compound & space group & case & theory & remark & result & experiment \\
\hline
stannic sulfide (SnS2) & Pa-3 & (110) face, slab thickness = 6.8 Å & DFT-PBE & - & electron affinity 5.24 eV & SnS2 (P-3m1): electron affinity = 4.16 eV (single crystal, 300 K, slight surface contamination, possible band bending, XPS and IPES) \\
B2 BeCo & - & - & DFT-PBE & - & volume 8.8 Å³/atom & volume = 8.85 Å³/atom (diffraction) \\
alpha-Sr2VO4 & I4/mmm & (001) face, slab thickness = 18.9 Å & DFT-PBEsol & - & net magnetic moment 0.10 μB/atom & - \\
litharge (plumbous oxide) & - & isolated sheet, 2-layer & LAK & - & computed band gap 2.37 eV & bulk PbO (tetragonal, P4/nmm): band gap = 1.9 eV (indirect) \\
Ge1 Si4 & C2/m & (100) face, 16.9-Å-thick slab passivated with hydrogen & SevenNet-l3i5 (machine-learned potential) & - & surface energy relative to the bulk and H2 molecules 0.270 J/m² & - \\
monoclinic GaAlO3 & C2/m & (100) surface, 17.3 Å film & DFT (LDA) & - & ionization energy 7.05 eV & - \\
C3 W2 Zr2 & R3m & neutral point defect V_C (site 1 of 3), 28-atom supercell, referenced to the pure elements & DFT-PBEsol & - & formation energy 1.78 eV & - \\
MgO & Fm-3m & Bi substituting for Mg, 12.5% Bi & DFT (LDA) & doubtful & net spin moment of the cell 0.000 μB; largest spin moment on one atom 0.000 μB & - \\
Hf2 S1 Se3 & C2/m & isolated sheet, 3-layer & HSE06@PBE & - & ionization energy 6.05 eV & - \\
Na5MnO4 & Pmn21 & N substituting for O (site 1 of 3), 6.25% N & DFT-PBE & - & net spin moment of the cell 15 μB; largest spin moment on one atom 2.783 μB & - \\
Al1 As1 W1 & I4mm & (110) face, slab thickness = 9.3 Å & DFT-PBEsol & - & mean distance to the nearest neighbour 2.591 Å; distance between the film's outermost nuclei 7.252 Å; shortest distance between two atoms 2.522 Å & - \\
thortveitite-type indium digermanate & - & (110) face, slab thickness = 15.9 Å & HSE06@PBE & - & electron affinity 5.66 eV & - \\